C20H18O8 (P-1): calculated and measured properties

### Volume
| source | value | notes |
|---|---|---|
| expt. | 9.55 Å³/atom | 200 K, diffraction |
| r²SCAN+rVV10 | 8.74 Å³/atom | calculated |